First-principles data

HSE06 hybrid DFT predicts that tetragonal silver indium selenide has a theoretical direct gap Eg^dir of 0.97 eV. In experiments on it, the band gap is 1.24 eV (chalcopyrite). PBE+U predicts that triclinic silver dimolybdate (remark: it relaxed far from the starting structure) has a high-frequency relative permittivity of 5.68. HSE06+D3 predicts that zinc-blende boron nitride has a theoretical energy band gap of 5.83 eV. Experiment gives it a band gap of 6.5 eV (cubic, 300 K). revPBE+D3 gives CsGdZnTe3 in Cmcm a Gd spin magnetic moment ms of 6.90 μB. r2SCAN with independent particles and r2SCAN's gap gives perovskite KMgF3 in Pm-3m (on the r2SCAN structure) a high-frequency relative permittivity of 2.06. Measurements on KMgF3 (Pm-3m) find an electronic permittivity of 1.85 (single crystal, infrared reflectivity at room temperature). optB86b-vdW gives thallium lead iodide in Cmcm a mean atomic volume of 40.8 Å3/atom. Experiment gives it a volume of 40.81 Å³/atom (diffraction). HSE06+D3 gives YAB (YAB) a theoretical direct gap Eg^dir of 7.49 eV. Experiment gives it an optical gap of 7.29 eV (vacuum-ultraviolet transmission cutoff). DFT-LDA predicts that PdTe2 in P-3m1 has a lattice parameter a of 4.010 angstrom and a cell parameter along the c axis of 5.037 angstrom. In the lab, it shows a = 4.036, c = 5.128 Å (CdI2 type). B3LYP gives FeSO4 in Pnma a Fe spin magnetic moment ms of 3.42 μB. In the lab, FeSO4 (orthorhombic, Cmcm) shows an ordered moment of 4.1 μB (for Fe, 4.2 K). G0W0@PBE predicts that GeIn₂Na₂S₆ in Cc (on the r2SCAN+rVV10 structure) has a theoretical energy band gap of 3.74 eV. When it is measured, the band gap is 3.17 eV (powder, 298 K, UV-vis diffuse reflectance). r2SCAN meta-GGA gives alpha-zirconium tungstate an E_form of -2.64 eV/atom. vdW-DF3-opt2 gives half-Heusler MnPtSn in F4̄3m a magnetic moment of 1.20 μ_B/atom. As measured, MnPtSn (F-43m) has a saturation moment per atom of 1.17 μB (C1b). BLYP gives LuNiC₂ (lutetium nickel carbide) in Amm2 a lattice parameter a of 3.554 angstrom, a lattice constant b of 4.523 angstrom and a cell parameter along the c axis of 6.047 angstrom. When LuNiC2 (Amm2) is measured, a = 3.447, b = 4.473, c = 5.979 Å (orthorhombic CeNiC2-type, Amm2 setting, powder XRD, on the paper's own axes). MS2 gives khatyrkite (copper dialuminide) a lattice parameter a of 6.019 angstrom and a cell parameter along the c axis of 4.788 angstrom. Measurements on it find a = 6.054, c = 4.894 Å (θ, tetragonal). HSE06+D3 predicts that BFe₂O₁₂P₃ in P6₃/m has a theoretical direct gap Eg^dir of 4.22 eV. BLYP predicts that rock-salt calcium selenide in Fm3̄m has a K0 of 44 GPa. Experiment gives it a bulk modulus of 51 GPa. r2SCAN0 gives FeV₂O₄ (iron vanadium oxide) in Fd3̄m (remark: in the listed cell's axes, as a mean over any domains of the calculated Fddd structure) a stiffness matrix element C11 of 254 GPa, a stiffness matrix element C12 of 168 GPa, a stiffness matrix element C13 of 168 GPa, a stiffness matrix element C33 of 254 GPa, a stiffness matrix element C44 of 92.4 GPa and a stiffness matrix element C66 of 92.4 GPa. HSE06+D3 gives intermetallic LuNi in Pnma an E_form of -0.47 eV/atom. When LuNi (Pnma) is measured, the formation enthalpy is -94.59 kJ/mol (powder, high-temperature direct synthesis calorimetry). AM05 predicts that beryllium silicate in R3̄ has a G (polycrystalline average) of 94.9 GPa, an orientation-averaged Young's modulus of 242 GPa, an orientation-averaged Poisson's ratio of 0.274, a stiffness matrix element C11 of 309 GPa, a stiffness matrix element C12 of 132 GPa and a stiffness matrix element C13 of 86.4 GPa. Measurements on it find a shear modulus of 98.9 GPa (isotropic average of measured elastic constants), a C11 of 341.9 GPa, a C12 of 148 GPa (phenacite, single crystal, 298 K) and a C13 of 136 GPa. PBEsol-1/2 predicts that antifluorite K2Se in Fm-3m (on the r2SCAN+rVV10 structure) has a theoretical direct gap Eg^dir of 4.17 eV. HSEsol predicts that C14 TiCr2 in P63/mmc has a lattice parameter a of 4.846 angstrom and a cell parameter along the c axis of 7.668 angstrom. Experimentally, it has a = 4.932, c = 7.961 Å (MgZn2 type (C14), high-temperature form). LAK gives erbium aluminum garnet in Ia3̄d a lattice parameter a of 12.005 angstrom. Measurements on Er3Al5O12 (Ia-3d) find a = 11.983 Å (295 K, diffraction). PBE0 gives orthorhombic iron disilicide a lattice parameter a of 9.770 angstrom, a lattice constant b of 7.647 angstrom and a cell parameter along the c axis of 7.724 angstrom. When FeSi2 (Cmce) is measured, a = 9.877, b = 7.814, c = 7.83 Å (beta, orthorhombic, Cmce setting, powder XRD, on the paper's own axes). revTPSS predicts that cubic boron phosphide has a TO phonon frequency at Γ of 808 cm⁻¹. Experimentally, it has a zone-centre TO phonon of 823 cm⁻¹ (sphalerite). r2SCAN+rVV10 with independent particles and HSE06's gap, where absorption reaches 1 per μm gives Ba₂GdInTe₅ (barium gadolinium indium telluride) in Cmc2₁ (on the r2SCAN+rVV10 structure) a theoretical optical bandgap (Eg^opt) of 1.51 eV. r2SCAN+D4 predicts that L10 HgPt has an E_form of -0.03 eV/atom. r2SCANh gives GdPdBi in F-43m a theoretical energy band gap of 0.52 eV. Experiment gives it a band gap of 0.08 eV (polycrystal, Arrhenius slope of high-temperature resistivity). PET-OMAD, Reuss's bound at 300 K, on a structure that the potential relaxed and DFT didn't predicts that orthorhombic CaZrO3 in Pnma has a K0 of 147 GPa. In experiments on it, the bulk modulus is 154 GPa (GdFeO3-type perovskite, isothermal, from high-pressure compression). revTPSS predicts that zinc monoarsenide in Pbca has a mean atomic volume of 19.1 Å3/atom. In experiments on it, the volume is 19.49 Å³/atom (300 K, diffraction). DFT (PBEsol) gives tetragonal bismuth oxyiodide in P4/nmm (remark: the highest of several in any direction) a LO phonon frequency at Γ of 480 cm⁻¹. BEEF-vdW gives hexagonal lanthanum oxysulfide in P3̄m1 a theoretical energy band gap of 3.05 eV. HSE06 with spin-orbit coupling gives Li₂ZnSnSe₄ (lithium zinc tin selenide) in Pc (on the r2SCAN structure) a theoretical energy band gap of 2.46 eV. Experimentally, it has a band gap of 1.87 eV (monoclinic).